Simulation summary

crystal	space group	experiment	theory	cell volume per atom [Å³/atom]
Zn4Rh5Mo	P4/mmm, No. 123	-	r²SCAN	14
Ca4SbAs2	I-42d, No. 122	-	r²SCAN+rVV10	27
La4AsTeSe2	P2/m	-	r²SCAN+rVV10	30
Ba3Sr4(BO3)3F5	P63mc	volume = 14.86 Å³/atom (293 K, diffraction)	r²SCAN	15